Computed values

crystal	space group	system	theory	remark	highest phonon wavenumber at q = 0 (without LO–TO splitting) [cm^-1]	lab value
HfNb4 intermetallic	C2/m	-	MACE-MPA-0 (machine-learned potential)	without LO-TO splitting	169	-
CN	Pnnm	uniaxial strain ∥ [010]: +0.5%	MACE-MPA-0+D3(BJ) (machine-learned potential)	without LO-TO splitting	1175	unstrained CN (Pbca): highest zone-centre phonon = 2340 cm⁻¹ (20 K, Raman spectroscopy)
La2Pd3Ge	R-3m	-	HSE	without LO-TO splitting	198	-
YGe3	Cmcm	+1.6% biaxial strain in the (010) plane	MACE-MPA-0 (machine-learned potential)	without LO-TO splitting	193	-
PdCu7 intermetallic	Fm-3m	-	MACE-MPA-0 (machine-learned potential)	without LO-TO splitting	250	-
IrNiCu intermetallic	I4mm	-	SevenNet-0 (machine-learned potential)	without LO-TO splitting	245	-
Zr4Mo intermetallic	C2/m	-	GGA-PBEsol	without LO-TO splitting	192	-
beryllium silver tin sulfide (BeAg2SnS4)	I-4	-	GGA-PBEsol	without LO-TO splitting	520	-